According to LDA, Pb₂MgSSe₂ (Immm) has a calculated lowest direct bandgap of 0.967 eV.
According to PBEsol, rock-salt scandium mononitride (+1.5% uniaxial strain along [001]) has an atomic volume of 11 Å³/atom. Experiment gives unstrained ScN (Fm-3m) a volume of 10.94 Å³/atom (diffraction).
At the PBEsol level, PtCo2NiSi8 (P4/mmm) (at 4 GPa) shows an atomic volume of 13 Å³/atom.
At the LDA level, Ga₂SeTe₂ (C2/m) shows a density of states N(E) averaged over approximately EF ± 0.2 eV of 0.328 states/eV per atom.
At the LDA level, trigonal selenium (P3₁21) (+2% biaxial strain in the (0001) plane) (remark: doubtful: it relaxed to a cell whose proportions differ from the given one's by over 8%) shows an atomic volume of 24 Å³/atom. Measurements on unstrained Se (P3221) find a volume of 27.10 Å³/atom (diffraction).
At the PBEsol level, YSc₆N₇ (C2/m) (-2% biaxial strain in the (010) plane) shows an atomic volume of 11 Å³/atom.
According to HSE03, CrSBr (Pmmn) has a maximum atom-resolved spin moment of 2.876 μB. Measurements on it find an ordered moment of 3.09 μB (orthorhombic FeOCl-type, for Cr, 1.8 K, neutron powder diffraction).
According to LDA, YTaO₄ (yttrium tantalate) (P4̄m2) has a calculated energy gap of 2.3 eV. As measured, YTaO4 (P2/c) has an optical gap of 5.1 eV (at an unstated temperature, from absorption and luminescence, on a powder).
At the PBEsol level, matlockite-type BaFBr (+2.4% uniaxial strain along [110]) shows a static relative permittivity of 10.
At the PBEsol level, hexagonal tungsten carbide (P6̄m2) shows a lattice parameter along the a axis of 2.901 Å, a lattice parameter c of 2.831 Å, a D_calc of 15.76 g/cm3, a mean nearest-neighbour distance of 2.193 Å, a minimum distance from W to its nearest neighbors of 2.193 Å and a longest W–X distance (X = first-shell neighbor) of 2.193 Å. When it is measured, a = 2.9, c = 2.828 Å (WC type) and the density is 15.8 g/cm³ (hexagonal, X-ray density).
According to LDA, Ga₃AlP₂As₂ (Pm) (+1.6% biaxial strain in the (001) plane) has a calculated energy gap of 1.0 eV.
At the PBEsol level, Fe4B3 (C2/c) shows a density of states N(E) averaged over approximately EF ± 0.4 eV of 0.677 states/eV per atom, a degree of spin polarisation around EF of -29.30 % and a maximum atom-resolved spin moment of 1.644 μB.
At the PBE level, MnRh₃B₂C₂ (P6̄m2) (+1.2% uniaxial strain along [0001]) shows a density of states N(E) averaged over approximately EF ± 0.2 eV of 0.285 states/eV per atom.
At the rVV10 level, Mn₂PI (P3m1) shows an atomic volume of 24 Å³/atom.
According to PBEsol, Ga₃AlN₂As₂ (Cmm2) (-2% biaxial strain in the (001) plane) has an atomic volume of 16 Å³/atom.
According to PBE, spinel MnIn₂O₄ (-1.5% biaxial strain in the (001) plane) has a net magnetization of 0.0 μB per atom.
According to LDA, h-BN (P63/mmc) (+1.5% uniaxial strain along [1-100], other dimensions held) has a strain energy of 5.613 meV atom⁻¹ and a uniaxial tensile stress (negative in compression) of 13.81 GPa.
According to HSE06, ordered Ta₀.₅Nb₀.₅N (Pm) has a calculated energy gap of 0.0 eV.
According to r2SCAN, MoSeTe (R3m) has a CBM effective mass of 0.50 m₀.
At the PBE0@PBE level, AlB₅N₄P₂ (Cm) shows a calculated lowest direct bandgap of 2.926 eV.
At the PBE level, ordered In₀.₅Ga₀.₅P (Pmmn) shows a density of states N(E) averaged over approximately EF ± 0.2 eV of 0.381 states/eV per atom.
According to GFN1-xTB (tight binding), Si₁₁C (Cm) has a density of states N(E) averaged over approximately EF ± 0.4 eV of 0.112 states/eV per atom.
According to PBEsol, MoHfS₄ (Cmmm) has an atomic volume of 20 Å³/atom.
According to r2SCAN, L12 MnNi₃ (Pm3̄m) (+1% biaxial strain in the (111) plane, other dimensions held) has a calculated energy gap of 0.0 eV. Experiment gives unstrained MnNi3 (ordered fcc, Pm-3m) a band gap of 0 eV (metallic, no gap).